monoclinic KCuH2 (C2/m, no. 12), uniaxial ε_[001] = +3%, ε_⊥ = 0; HSE; computed lowest direct bandgap 2.551 eV
2H-YCuO2, (0001) biaxial strain, ε_∥ = +1%, ε_⊥ = 0; DD-PBE0; computed lowest direct bandgap 4.484 eV
cubic ZrMnCoGe (F-43m, no. 216), biaxial ε_∥ = -3%, (001) plane; B3LYP+SOC; computed lowest direct bandgap 1.566 eV; ΔE vs. the undeformed cell 29.15 meV per atom; average in-plane stress (σ_xx + σ_yy)/2 (tensile > 0) -11.56 GPa
orthorhombic BeZn3SeTeS2 (Pmm2, no. 25); DD-RSH-CAM; computed lowest direct bandgap 2.454 eV
monoclinic CsRbCdZn2O4 (Cm, no. 8); r²SCAN+D4; computed lowest direct bandgap 1.829 eV
tetragonal carbon dioxide (CO2) (P42/mnm, no. 136), under 6 GPa; TPSSh; computed lowest direct bandgap 8.640 eV
rhombohedral LuH2I (R-3m, no. 166); HSE06+D3(BJ); computed lowest direct bandgap 2.715 eV; directionally averaged hole effective mass (harmonic mean) 0.366 m_e; Hill-averaged shear modulus G_H 29.73 GPa; modulus of elasticity (Hill average) 73.23 GPa; c11 142.2 GPa; c12 32.37 GPa
trigonal NaCu3S2 (P-3m1, no. 164); HSE; computed lowest direct bandgap 2.252 eV
tetragonal B2NP (I-42d, no. 122), under uniaxial strain of +1% in the [100] direction; GLLB-SC; computed lowest direct bandgap 3.508 eV
monoclinic YInGe2O7 (C2, no. 5); HISS; computed lowest direct bandgap 5.794 eV
monoclinic NaAsS2 (C2/c, no. 15); DSH; computed lowest direct bandgap 2.179 eV [measured: NaAsS2 (P21/c): band gap = 2.23 eV]
orthorhombic Sc2SSe2 (Immm, no. 71), (001) biaxial strain, ε_∥ = +3%, ε_⊥ = 0; HSE; computed lowest direct bandgap 2.201 eV
monoclinic PtSBr2 (P21/m, no. 11); HSE; computed lowest direct bandgap 2.208 eV
hexagonal Cd2HgS3 (P63mc, no. 186); GW (G0W0 from r²SCAN); computed lowest direct bandgap 1.324 eV
cubic HfAuGa (F-43m, no. 216), (001) biaxial strain, ε_∥ = +3%, ε_⊥ = 0; rSCAN; computed lowest direct bandgap 0.990 eV
Ba4Zn2SbAsBi2 (Cm), on the lattice of Sr4Zn2SbAsBi2; r²SCAN; computed lowest direct bandgap 0.442 eV
ScInGa2N4 (P3m1), at 3 GPa; GGA-PBEsol; computed lowest direct bandgap 1.164 eV
orthorhombic Y3NbO7 (Cmcm, no. 63); HSE; computed lowest direct bandgap 4.562 eV; directionally averaged hole effective mass (harmonic mean) 1.843 m_e; Hill-averaged shear modulus G_H 87.87 GPa; modulus of elasticity (Hill average) 220.5 GPa; Poisson's ratio from the Hill-averaged bulk and shear moduli 0.255; longitudinal wave speed c_L in a polycrystal 6.980 km/s [measured: Y3NbO7 (Fm-3m): Young's modulus = 236 GPa]
tetragonal Ga2NAs (P-4m2, no. 115); r²SCANh (remark: doubtful: the k-mesh, or the interpolation on it, may be too coarse); computed lowest direct bandgap 0.234 eV
orthorhombic SbNS2Cl6 (Immm, no. 71), under 0.5 GPa; HISS; computed lowest direct bandgap 3.465 eV
orthorhombic ZrSi2C3 (Imm2, no. 44); GGA-PBEsol; computed lowest direct bandgap 0.291 eV
CsKPtH2 (R3m), on the lattice of CsRbPtH2; MS2; computed lowest direct bandgap 2.334 eV
trigonal RbMgInCl6 (P312, no. 149), fixed RbMgBiCl6 cell; DD-PBE0; computed lowest direct bandgap 7.196 eV
monoclinic WAlO4 (C2/m, no. 12), biaxial ε_∥ = -2%, (001) plane; DD-r²SCANH (remark: doubtful: the step to a band edge, which was taken from another method's bands, may not hold here); computed lowest direct bandgap 2.888 eV
tetragonal KRb4CuO2Se (P4/mmm, no. 123); SCAN; computed lowest direct bandgap 1.230 eV
triclinic Na2HgBr2I2 (P1, no. 1); HSE; computed lowest direct bandgap 3.453 eV
orthorhombic YInTe2 (Amm2, no. 38); HSEsol; computed lowest direct bandgap 0.415 eV
tetragonal Ba4Hf3O10 (I4/mmm, no. 139), shear strain of +0.75% between the [100] and [001] directions; HSE; computed lowest direct bandgap 5.293 eV; ΔE vs. the undeformed cell 0.180 meV per atom; shear stress 0.499 GPa
tetragonal AlBP2 (P-4m2, no. 115), biaxial ε_∥ = +0.5%, (001) plane; GGA-PBEsol; computed lowest direct bandgap 0.588 eV
triclinic In2SnSe5 (P1, no. 1); r²SCAN; computed lowest direct bandgap 1.309 eV
trigonal ordered Ga0.625Sc0.375N (P3m1, no. 156), fixed Ga5Al3N8 cell; r²SCAN; computed lowest direct bandgap 3.421 eV
tetragonal ordered Al2CS0.5Se0.5 (I-4, no. 82); HSE12s; computed lowest direct bandgap 2.277 eV; directionally averaged hole effective mass (harmonic mean) 0.455 m_e